Computed values

compound & symmetry & case & functional & remark & maximum zone-center phonon frequency (no LO-TO splitting) [cm⁻¹] & experimental value \\
\hline
HfSnO$_4$ & Cmmm & +2.4% (001) biaxial strain & PBEsol & without LO-TO splitting & 720 & - \\
Ta3Hf5Si8 & Pmm2 & - & PET-OMat-S (machine-learned potential) & without LO-TO splitting & 358 & - \\
Cs$_4$SnS$_4$ & P$\bar{4}$3m & - & PBE & without LO-TO splitting & 306 & - \\
Li$_4$NCl & R$\bar{3}$m & under biaxial strain of -3% in the (0001) plane, other dimensions fixed & PBEsol & without LO-TO splitting & 637 & - \\
LuScO$_3$ & R3m & uniaxially strained by -1.5% along [0001] & PET-OMat-S (machine-learned potential) & without LO-TO splitting & 621 & - \\
SnSSe & P$\bar{3}$m1 & - & PET-MAD-S 1.6+D3(BJ) (machine-learned potential) & without LO-TO splitting & 338 & - \\
TiMoN$_2$ & P$\bar{6}$m2 & with the lattice vectors of HfMoN$_2$ & MACE-MPA-0 (machine-learned potential) & without LO-TO splitting & 365 & - \\
w-BN & P6$_3$mc & +1.5% (0001) biaxial strain & PBE & without LO-TO splitting & 1093 & unstrained BN (hexagonal, P63/mmc): highest zone-centre phonon 1370 cm⁻¹ (Lorentz oscillator parameters from literature infrared data) \\
MgAl$_2$S$_2$Se$_2$ & R$\bar{3}$m & - & PBE+D3(BJ) & without LO-TO splitting & 576 & - \\
Mg2SeTe & R3m & - & PET-OMat-S (machine-learned potential) & without LO-TO splitting & 287 & - \\
cuprite (Cu$_2$O) & - & uniaxially strained by +1.5% along [111] & PBEsol & without LO-TO splitting & 665 & unstrained Cu2O (cuprite, Pn-3m): highest zone-centre phonon 605 cm⁻¹ (single crystal, infrared reflectance with Kramers-Kronig transformation) \\
Cd$_2$In$_2$O$_5$ & P6$_3$/mmc & - & MACE-MPA-0 (machine-learned potential) & without LO-TO splitting & 546 & - \\